Calculated properties

crystal, space group, case, functional, result, observed
Cu2SiSe3, P21/c, +0.75% biaxial strain in the (001) plane, PBEsol, cell length a 6.385 Å; lattice parameter b 6.470 Å; unit-cell edge length c 13.32 Å; density 5.365 g cm⁻³; mean nearest-neighbour distance 2.332 Å; shortest Si nearest-neighbour distance 2.255 Å, "unstrained Cu2SiSe3 (β, monoclinic, Cc): density = 5.237 g/cm³ (X-ray density)"
In2Sn5, R-3m, -, r2SCAN, cell length a 5.232 Å; unit-cell edge length c 24.17 Å; density 7.157 g cm⁻³; mean nearest-neighbour distance 3.211 Å, -
Nb2MoAl12, Cm, +0.5% uniaxial strain along [010], r2SCAN, cell length a 5.307 Å; lattice parameter b 18.03 Å; unit-cell edge length c 5.254 Å; density 4.057 g cm⁻³; mean nearest-neighbour distance 2.649 Å; shortest Mo nearest-neighbour distance 2.587 Å, -
monoclinic HfTiSiGe, P21/m, -, r2SCAN, cell length a 5.179 Å; lattice parameter b 3.694 Å; unit-cell edge length c 7.338 Å; density 8.257 g cm⁻³; mean nearest-neighbour distance 2.565 Å; angle β between the conventional lattice vectors a and c 110.4 °, -
triclinic iodine trichloride, P-1, -, HSE06+D3, cell length a 5.609 Å; lattice parameter b 5.989 Å; unit-cell edge length c 8.545 Å; density 2.891 g cm⁻³; mean nearest-neighbour distance 2.436 Å, "a = 5.48 Å (X-ray diffraction, on the paper's own axes), density = 3117 kg/m³ (288 K)"
Fe14AlSn, Cmmm, +1% biaxial strain in the (010) plane, PBEsol, cell length a 5.875 Å; lattice parameter b 7.936 Å; unit-cell edge length c 8.050 Å; density 8.208 g cm⁻³; mean nearest-neighbour distance 2.434 Å; shortest Al nearest-neighbour distance 2.468 Å, -
rhombohedral lutetium aluminum hydride LuAlH6, R-3m, at p = 6 GPa, HSE06, cell length a 6.004 Å; unit-cell edge length c 5.805 Å; density 5.718 g cm⁻³; mean nearest-neighbour distance 1.745 Å; shortest Lu nearest-neighbour distance 2.180 Å; maximum first-shell bond length around lutetium 2.232 Å, -
monoclinic BaAs2O6, C2/c, -, r2SCAN, cell length a 7.368 Å; lattice parameter b 17.84 Å; unit-cell edge length c 4.999 Å; density 4.963 g cm⁻³; mean nearest-neighbour distance 1.856 Å; angle β between the conventional lattice vectors a and c 128.7 °, -
tetragonal Pt-Ni-Cu-Ru compound Pt2Ni2CuRu3, I4mm, -, r2SCAN, cell length a 3.782 Å; unit-cell edge length c 14.58 Å; density 13.92 g cm⁻³; mean nearest-neighbour distance 2.571 Å, -
monoclinic scandium bismuth oxide ScBiO3, Cc, under uniaxial strain of -0.75% in the [001] direction, PBEsol, cell length a 9.852 Å; lattice parameter b 5.795 Å; unit-cell edge length c 9.945 Å; density 7.444 g cm⁻³; mean nearest-neighbour distance 2.104 Å; shortest Bi nearest-neighbour distance 2.189 Å, -
H2MnO2, C2/m, -2% biaxial strain in the (001) plane, rev-vdW-DF2, cell length a 5.607 Å; lattice parameter b 3.251 Å; unit-cell edge length c 4.697 Å; density 3.450 g cm⁻³; mean nearest-neighbour distance 1.218 Å; shortest H nearest-neighbour distance 0.980 Å, "unstrained H2MnO2 (pyrochroite, P-3m1): density = 3.258 g/cm³ (291 K, specific gravity)"
cubic tetracobalt nitride, Pm-3m, at p = 16 GPa, r2SCAN, cell length a 3.635 Å; density 8.636 g cm⁻³; mean nearest-neighbour distance 1.968 Å; shortest N nearest-neighbour distance 1.817 Å; maximum first-shell bond length around nitrogen 1.817 Å; volumetric strain -5.846 %, Co4N (Pm-3m) at ambient pressure: a = 3.738 Å
tetragonal Y-Zr-Rh compound Y3ZrRh4, P4/mmm, (001) in-plane biaxial strain of -2%, r2SCAN, cell length a 3.283 Å; unit-cell edge length c 14.14 Å; density 8.385 g cm⁻³; mean nearest-neighbour distance 2.868 Å; shortest Y nearest-neighbour distance 2.909 Å; maximum first-shell bond length around yttrium 3.564 Å, -
AgH, P63mc, -, PBEsol, cell length a 3.151 Å; unit-cell edge length c 5.063 Å; density 8.305 g cm⁻³; mean nearest-neighbour distance 1.919 Å, -
tetragonal francium nickel hydride Fr2NiH4, I4/mmm, at p = 1.5 GPa, HSE06, cell length a 6.104 Å; unit-cell edge length c 8.363 Å; density 5.422 g cm⁻³; mean nearest-neighbour distance 1.970 Å; shortest Fr nearest-neighbour distance 3.070 Å; maximum first-shell bond length around francium 3.070 Å, -
orthorhombic LiGe2P3, Imm2, -, r2SCAN, cell length a 3.777 Å; lattice parameter b 11.53 Å; unit-cell edge length c 5.616 Å; density 3.329 g cm⁻³; mean nearest-neighbour distance 2.315 Å, -
monoclinic Ta-Nb-Co-Al compound TaNb2Co2Al7, Cm, under uniaxial strain of -1.5% in the [010] direction, r2SCAN, cell length a 13.51 Å; lattice parameter b 5.325 Å; unit-cell edge length c 4.914 Å; density 6.341 g cm⁻³; mean nearest-neighbour distance 2.628 Å; shortest Ta nearest-neighbour distance 2.664 Å, -
CH3F2NOS, P-1, at 0.5 GPa, r²SCAN+D3(BJ), cell length a 4.999 Å; lattice parameter b 6.125 Å; unit-cell edge length c 6.818 Å; density 2.003 g cm⁻³; mean nearest-neighbour distance 1.310 Å; shortest O nearest-neighbour distance 1.415 Å, "CH3F2NOS (P-1): a = 5.22, b = 6.383, c = 7.041 Å (single crystal, 140 K, single-crystal X-ray diffraction, on the paper's own axes)"
monoclinic Ta-Nb-W compound Ta2NbW8, C2/m, -, r2SCAN, cell length a 16.34 Å; lattice parameter b 3.195 Å; unit-cell edge length c 7.175 Å; density 17.70 g cm⁻³; mean nearest-neighbour distance 2.756 Å; angle β between the conventional lattice vectors a and c 105.3 °, -
trigonal MnN2Se2, P-3m1, -, rev-vdW-DF2, cell length a 3.421 Å; unit-cell edge length c 10.14 Å; density 3.892 g cm⁻³; mean nearest-neighbour distance 1.917 Å, -
Fe4PtPdNi2, Cmmm, -, PBEsol, cell length a 5.196 Å; lattice parameter b 10.30 Å; unit-cell edge length c 3.611 Å; density 11.04 g cm⁻³; mean nearest-neighbour distance 2.478 Å; shortest Pt nearest-neighbour distance 2.576 Å, -
monoclinic Mg4La4N4SO3, Cm, (001) in-plane biaxial strain of +4.5%, HSE06, cell length a 12.14 Å; lattice parameter b 8.034 Å; unit-cell edge length c 8.175 Å; density 4.577 g cm⁻³; mean nearest-neighbour distance 2.162 Å; shortest O nearest-neighbour distance 1.982 Å, -
monoclinic Sr2LuSbO6, C2/m, -, r2SCAN, cell length a 10.00 Å; lattice parameter b 5.798 Å; unit-cell edge length c 5.836 Å; density 6.823 g cm⁻³; mean nearest-neighbour distance 2.115 Å; angle β between the conventional lattice vectors a and c 125.2 °, "Sr2LuSbO6 (cubic, Fm-3m): density = 6.9 g/cm³"
monoclinic C4H9NO4Se, Pc, at p = 2 GPa, HSE06+D3, cell length a 6.737 Å; lattice parameter b 4.785 Å; unit-cell edge length c 11.81 Å; density 2.092 g cm⁻³; mean nearest-neighbour distance 1.151 Å; shortest O nearest-neighbour distance 1.039 Å, -